AgAlS2 [P3m1] | r2SCAN+rVV10 | average volume per atom: 18.1 A^3/atom [measured: volume = 18.14 Å³/atom (diffraction)]
MgBr<sub>2</sub>·6H<sub>2</sub>O [C2/m] | DFT-HSE06 | theoretical electronic band gap: 5.62 eV
thortveitite-type indium germanate [C2/m] | G0W0 with spin-orbit coupling | theoretical electronic band gap: 4.81 eV [measured: band gap = 4.43 eV]
SiC (silicon carbide) [R-3m], temperature: 900, bands: hse06, doping: 19 | Boltzmann transport at a constant relaxation time (r2SCAN's bands fitted to HSE06's, with spin-orbit coupling) | CRTA Seebeck coefficient α at 900 K for 10¹⁹ cm⁻³ electron doping: -533 μV/K | conductivity effective mass m*<sub>c</sub> for 10¹⁹ cm⁻³ n-type doping at 900 K: 0.40 m₀ | Fermi surface complexity factor at an electron concentration of 10¹⁹ cm⁻³ and 900 K: 12.1 | peak thermoelectric power factor (PF) for electrons at 900 K with a constant relaxation time of 10 fs: 159.7 μW/(cm K²) | doping-optimised n-type power factor along the most favourable axis at 900 K for a 10 fs scattering time: 217.5 μW/(cm K²) | n-type PF_best/PF_worst at 900 K and the optimal doping for the best axis: 4.9
BiInTe [Pnma] | rev-vdW-DF2 | average volume per atom: 34.7 A^3/atom
ordered Cd<sub>0.5</sub>Zn<sub>0.5</sub>As<sub>2</sub> [P2<sub>1</sub>/c] | r2SCAN+rVV10 | average volume per atom: 24.9 A^3/atom
NbMnB4 [Immm] | DFT-r2SCAN | bulk modulus: 228 GPa
Zr<sub>4</sub>Nb<sub>3</sub>Pb [Im-3m] | DFT-r2SCAN | theoretical electronic band gap: 0.00 eV